- tetragonal NaAgS (I4/mmm): LAK formation energy -0.82 eV per atom
- hexagonal BaAlBO₃F₂ (P6̄2c): r2SCAN (remark: doubtful) hole mass (harmonic mean over directions) 4.926 m_e
- WMoS4, sheet, on the lattice of WMoSe4: PBE ionization potential 5.61 eV
- B2 IrAl (Pm-3m): revTPSS volume 13.4 Å³ per atom
- trigonal TlGaSeTe (P3m1): PBE+D3(BJ) lattice constant a 4.094 Å, lattice constant c 16.59 Å, density 6.630 g/cm³, mean distance to the nearest neighbour 2.663 Å, shortest distance from Tl to its first shell of neighbours 2.622 Å, longest distance from Tl to its first shell of neighbours 2.859 Å
- monoclinic SiGe (Cm), biaxially strained by +0.8% in the (010) plane: PBE energy relative to the unstrained cell 1.517 meV/atom, mean in-plane stress, positive in tension 1.359 GPa
- trigonal Mo₃TaS₆Se₂ (P3m1), biaxially strained by -3% in the (0001) plane: GFN1-xTB (tight binding) (remark: doubtful: it relaxed to a cell whose proportions differ from the given one's by over 8%) density of states within about 0.4 eV of the Fermi level 0.222 states/eV per atom, energy relative to the unstrained cell 19.38 meV/atom, mean in-plane stress, positive in tension -6.062 GPa
- monoclinic Sn₄S₅Se₂Te (Cm), biaxially strained by +2.25% in the (001) plane, cell otherwise fixed: r2SCAN energy relative to the unstrained cell 7.940 meV/atom, mean in-plane stress, positive in tension 2.138 GPa
- orthorhombic HfW₂TiO₈ (Cmm2), biaxially strained by +1.5% in the (001) plane, cell otherwise fixed: r2SCAN density of states within about 0.4 eV of the Fermi level 0.385 states/eV per atom
- orthorhombic MgW (Cmmm): PET-OMAD-S (machine-learned potential) lowest optical phonon at the zone centre (negative if imaginary) 103.6 cm⁻¹
- Sc3In2N5 (C2/m): PBE volume 12.1 Å³ per atom
- hexagonal MnNiP (P6̄2m), biaxially strained by +1.6% in the (0001) plane, cell otherwise fixed: PBE density of states within about 0.2 eV of the Fermi level 0.703 states/eV per atom, spin polarisation near the Fermi level -48.49 %, largest spin moment on one atom 2.428 μB, energy relative to the unstrained cell 7.520 meV/atom, mean in-plane stress, positive in tension 6.167 GPa
- AlB3N4 (Pmm2), at 4 GPa: LDA volume 9.1 Å³ per atom
- tetragonal CaMnF₄ (I4/mcm): CHGNet 0.3.0 (machine-learned potential) volume 13.6 Å³ per atom
- tetragonal Zn₂SeS (P4̄m2), biaxially strained by +2% in the (001) plane: Stillinger-Weber (force field) volume 21.9 Å³ per atom
- monoclinic Ga₃AlAs₄ (Cm), biaxially strained by -3% in the (010) plane: LDA longest distance from Ga to its first shell of neighbours 2.425 Å, strain normal to the (010) plane 2.257 %
- tetragonal NiCu₂Zn (P4/mmm), -1.5% [001] uniaxial strain: PET-OMAD-S (machine-learned potential) (remark: without LO-TO splitting) highest zone-center phonon frequency 261 cm⁻¹
- orthorhombic MgZnO₂ (Pmc2₁), -0.8% [100] uniaxial strain: PBEsol longest distance from O to its first shell of neighbours 1.986 Å, mean transverse strain 0.294 %
- 8H-SiC, biaxially strained by -0.8% in the (0001) plane: PBE volume 10.4 Å³ per atom [experimental value: unstrained SiC (8-layer polytype, P63mc): volume 10.34 Å³/atom (diffraction)]
- trigonal MgZn₅Se₃Te₃ (P3m1): PBEsol formation energy -0.56 eV per atom
- HgZn2STe2 (P3m1): HSE06 calculated smallest direct gap 0.251 eV
- tetragonal SnGeSi₁₄ (P4̄2m): PBE (remark: without LO-TO splitting) highest zone-center phonon frequency 483 cm⁻¹
- orthorhombic PbRuO₃Te (Amm2): SevenNet-l3i5 (machine-learned potential) lowest optical phonon at the zone centre (negative if imaginary) 27.77 cm⁻¹
- Cr2OTeI2 (Pmm2): PBEsol net magnetic moment 1.02 μB per atom